We ran r²SCAN+rVV10 on rhombohedral CaMgTe₂ (R3̄m) and found that its E_f is -1.4 eV per atom.
We ran r²SCAN on orthorhombic CuF₇Ru (Imma) and found that its E_f is -1.9 eV per atom.
When α-tin is calculated with r²SCAN, the E_f is 0.0 eV per atom. Measurements on it find a formation enthalpy of -2.1 kJ/mol (gray, 298 K, relative to white Sn).
We ran r²SCAN on CaZn3O4 (Cm) and found that its E_f is -1.9 eV per atom.
We ran r²SCAN+U on tetragonal CrO₆SbSn (P4₂nm) and found that its E_f is -2.0 eV per atom.
When rhombohedral Ca₄O₆Pt (R3̄c) is calculated with r²SCAN, the E_f is -2.6 eV per atom.
We ran r²SCAN+U on FePtSbO6 (P-31c) and found that its E_f is -1.3 eV per atom.
When hexagonal Ba₇Cl₂F₁₂ (P6̄) is calculated with r²SCAN, the E_f is -4.0 eV per atom.
When trigonal LiSe₆Ti₃ (P3̄m1) is calculated with r²SCAN+rVV10, the E_f is -1.4 eV per atom.
We ran r²SCAN+rVV10 on orthorhombic NbSe₄Tl₃ (Pmn2₁) and found that its E_f is -0.6 eV per atom.
When orthorhombic antimony selenoiodide (SbSeI) (Pnma) is calculated with r²SCAN+rVV10, the E_f is -0.4 eV per atom. Experiment gives it a formation enthalpy of -22.3 kcal/mol (vapour pressure measurement).
We ran r²SCAN on La2O2Se (P63/mmc) and found that its E_f is -3.4 eV per atom.
We ran r²SCAN on rhombohedral C₂Hf₂Zr (R3̄m) and found that its E_f is -0.9 eV per atom.
We ran r²SCAN on α-PbO2-type germanium dioxide (Pbcn) and found that its E_f is -1.8 eV per atom. When GeO2 (phase not stated) is measured, the formation enthalpy is -536.8 kJ/mol (298 K).
We ran r²SCAN+rVV10 on demicheleite-(Br) (bismuth sulfobromide) (Pnma) and found that its E_f is -0.7 eV per atom. In the lab, it shows a formation enthalpy of -168.2 kJ/mol (powder, 298 K, decomposition pressure measurements).
We ran r²SCAN+U on rhombohedral CrF₆In₃ (R3̄) and found that its E_f is -2.3 eV per atom.
We ran r²SCAN on monoclinic OsPS (P2₁/c) and found that its E_f is -0.6 eV per atom.
We ran r²SCAN+U on MgFeF4 (Cmmm) and found that its E_f is -3.2 eV per atom.
We ran r²SCAN+rVV10 on trigonal cesium antimony bromide (Cs₃Sb₂Br₉) (P3̄m1) and found that its E_f is -1.3 eV per atom.
We ran r²SCAN+U on tetragonal CrO₄Tm (I4₁22) and found that its E_f is -2.8 eV per atom.
When triclinic F₄MoN₂ (P1̄) is calculated with r²SCAN+U+rVV10, the E_f is -1.8 eV per atom.
We ran r²SCAN on tetragonal Ca₄O₅Zn (I4) and found that its E_f is -2.8 eV per atom.
We ran r²SCAN on Ba3In(BO3)3 (R-3) and found that its E_f is -2.8 eV per atom.
When trigonal zinc titanium nitride (ZnTiN₂) (P3m1) is calculated with r²SCAN, the E_f is -1.0 eV per atom.